First-principles data

crystal	symmetry	case	theory	remark	result	measured
CuNaO	I4/mmm	-	PBE+D3(BJ)	doubtful: it includes the strain energy of another functional's geometry	heat of formation -0.97 eV atom⁻¹	-
AlBaGe	P-6m2	-	PBEsol	-	calculated E$_g$ 0.00 eV	band gap 0 eV (a metal, no gap)
ordered Hf$_{0.5}$Ti$_{0.5}$S$_2$	P-3m1	ε$_{biax}$ = -1% in the (0001) plane	optB88-vdW	-	strain-induced change in total energy 2.445 meV/atom; average of the two in-plane principal stresses (tension taken as positive) -1.742 GPa	-
Al3InN4	Amm2	Imm2 order	SevenNet-l3i5+D3(BJ) (machine-learned potential)	-	energy difference ΔE with respect to the P-43m ordered configuration 27.41 meV/atom	-
TaNbN2	Imm2	-	PBE	-	heat of formation -1.20 eV atom⁻¹	-
spinel Cr$_2$O$_4$Zn	-	magnetic moments reversed on every other (001) plane	PBEsol	-	maximum local spin moment 2.288 μB; ΔE vs. ferromagnetic start -77.21 meV per Cr atom	-
ordered In$_{0.75}$Ga$_{0.25}$N	Pm	-	PET-OMat-S (machine-learned potential)	-	elastic Debye temperature θ$_D$ 419.0 K	-
InAlN2	I-42d	+2.4% biaxial strain in the (001) plane	PBEsol+D3(BJ)	-	volume per atom 12.7 Å3/atom	-
Co$_3$Fe$_3$Pt$_2$	P-4m2	-	PBE	-	volume per atom 12.6 Å3/atom	-
ZnSiN2	P-6m2	-	PBE+D3(BJ)	-	cell length a 3.141 Å; length of lattice vector c 5.389 Å; volumetric mass density 4.381 g/cm^3; mean nearest-neighbour distance 1.814 Å	-
ordered Mg$_{0.5}$Cd$_{0.5}$S$_{0.5}$Se$_{0.5}$	P3m1	ε$_{biax}$ = -1.6% in the (10-10) plane	PBE	-	lowest ω$_{opt}$(Γ) (< 0 if imaginary) 55.23 cm⁻¹; relative permittivity ε$_r$ (electronic contribution, averaged over directions) 5.449; direction-averaged n(0) 2.334	-
FeNi	R-3m	ε$_{biax}$ = +0.5% in the (0001) plane	PBE	-	volume per atom 11.4 Å3/atom	unstrained FeNi (P4/mmm): volume 11.49 Å³/atom (diffraction)
BiSb$_3$Se$_4$Te$_2$	Pm	-	PBE+D3	-	electron effective mass 0.12 mₑ	-
AlInO$_3$	R32	uniaxial [0001] strain of +2.25%	LDA	-	calculated minimum direct band gap 3.008 eV	-
CaO$_2$Sn	P4mm	-	PBEsol+D3(BJ)	doubtful: it relaxed to a cell whose proportions differ from the given one's by over 8%; without LO-TO splitting	top zone-centre optical mode 441 cm⁻¹	-
Al$_3$Ni$_5$Zn$_2$	P4/mmm	ε$_{biax}$ = -1% in the (100) plane	LDA	-	volume per atom 11.2 Å3/atom	-
BSn$_2$Ta	P3m1	-	r2SCAN	-	volume per atom 20.9 Å3/atom	-
CSTa$_2$	R-3m	ε$_{biax}$ = -3.6% in the (10-10) plane	PBEsol	-	(10-10) out-of-plane strain 3.193 %	-
CGeSi$_2$	Pmn2$_1$	ε$_{biax}$ = +1.5% in the (001) plane	PBEsol	doubtful	strain-induced change in total energy 5.874 meV/atom	-
AgTaO3	R-3c	+4.5% uniaxial strain along [1-100]	LDA	doubtful	hole conductivity effective mass (directional harmonic mean) 1.601 mₑ	-
Ga$_2$InLuO$_6$	P-3m1	lattice parameters set to ScInGa$_2$O$_6$ values	PBEsol	-	mean nearest-neighbour distance 1.971 Å; average nearest-neighbor distance at the 6-coordinate Lu site 2.184 Å	-
H	Cmmm	-	GW (G₀W₀@PBE)	-	calculated minimum direct band gap 15.16 eV	H2 (solid, P63/mmc): band gap 15.0 eV (solid molecular hydrogen)
Al$_2$Ge$_2$La	P-3m1	-	r2SCAN	without LO-TO splitting	top zone-centre optical mode 293 cm⁻¹	-
Bi2SSeTe	-	sheet, +0.75% biaxial strain in its plane	PBEsol	-	mean nearest-neighbour distance 2.884 Å; thickness between the outermost atoms 7.074 Å; minimum first-shell distance around Te 3.211 Å; maximum distance from Te to its first-shell neighbors 3.211 Å	-
O$_6$Pb$_2$SnTi	Pmm2	ε$_{biax}$ = -0.8% in the (001) plane	PBE	-	cell length a 3.844 Å; cell length b 7.685 Å; length of lattice vector c 5.032 Å; volumetric mass density 7.562 g/cm^3; mean nearest-neighbour distance 2.039 Å; minimum first-shell distance around Ti 1.739 Å	-
In2GaN2As	Imm2	-	PET-OMAD-S (machine-learned potential)	without LO-TO splitting	top zone-centre optical mode 507 cm⁻¹	-
Ba$_2$O$_6$SnTi	P4/mmm	ε$_{biax}$ = +2% in the (110) plane	rigid-ion Morse (force field)	-	volume per atom 13.7 Å3/atom	-
ordered Hf$_{0.5}$Zr$_{0.5}$N	P4mm	ε$_{biax}$ = +1% in the (001) plane	PBE	-	electronic DOS in a window of about ±0.4 eV centered on the Fermi energy 0.307 states/eV per atom	-
As$_4$Ge$_2$MgSn	Cm	-	LDA	-	volume per atom 23.6 Å3/atom	-
Co$_3$Cu$_3$NiZn	P-6m2	under 8 GPa pressure	LDA	-	volume per atom 10.4 Å3/atom	-
Cu$_2$Ru$_4$Ta$_3$Ti$_3$	P-3m1	+2.4% (0001) biaxial strain, out-of-plane dimension fixed	r2SCAN	doubtful: the average over energy may be far from the value at the Fermi level itself, and can even change the other way	electronic DOS in a window of about ±0.4 eV centered on the Fermi energy 0.552 states/eV per atom	-
AgI$_3$K$_2$	P-3m1	-	LDA	-	electron effective mass 0.26 mₑ	-